We ran r2SCAN on rutile-type RuO₂ (+4.5% shear strain between [100] and [001]) and found that its calculated E_gap is 0.00 eV. Experimentally, unstrained RuO2 (P42/mnm) has a band gap of 0 eV (a metal, no gap).
When Mo₂MnS₂Se₄ (space group P3m1, No. 156) is calculated with r2SCAN+rVV10 (remark: not the ground state; doubtful), the volume is 20.4 Å^3/atom.
We ran MACE-MPA-0 (machine-learned potential) on Nb₃Mo₂Cu (space group Cmmm, No. 65) and found that its VRH shear modulus G is 58.39 GPa, its Hill-averaged Young's modulus is 158.7 GPa, its Poisson's ratio from the Hill-averaged bulk and shear moduli is 0.359, its v_L (polycrystal) is 5.420 km/s, its polycrystalline transverse sound velocity is 2.543 km/s and its θ_D from the mean sound velocity is 335.6 K.
We ran HSE06 on Sr₂Nb₂O₇ (space group Cmc2₁, No. 36) (-3% biaxial strain in the (001) plane) and found that its calculated lowest direct bandgap is 4.807 eV. Experiment gives unstrained Sr2Nb2O7 (layered perovskite, Cmc21) a band gap of 3.9 eV.
When Ba2CaSn2O7 (space group I4/mmm) (at 10 GPa) is calculated with rigid-ion Morse (force field), the volume is 13.9 Å^3/atom.
We ran PBEsol on InGa₂BSb₄ (space group R3m, No. 160) and found that its near-Fermi-level density of states (DOS, window half-width ≈ 0.2 eV) is 0.090 states/eV per atom.
We ran PBEsol on ordered SrSi₀.₂₅Ge₀.₇₅ (space group Cm, No. 8) and found that its near-Fermi-level density of states (DOS, window half-width ≈ 0.2 eV) is 0.396 states/eV per atom, its VRH shear modulus G is 30.19 GPa, its Hill-averaged Young's modulus is 73.57 GPa, its Poisson's ratio from the Hill-averaged bulk and shear moduli is 0.218, its v_L (polycrystal) is 4.322 km/s and its polycrystalline transverse sound velocity is 2.594 km/s.
We ran HSE06+D3 on GeIBr2 (space group C2/m) (at 3 GPa) and found that its maximum first-shell bond length around germanium is 2.469 Å and its relative volume change is -24.14 %.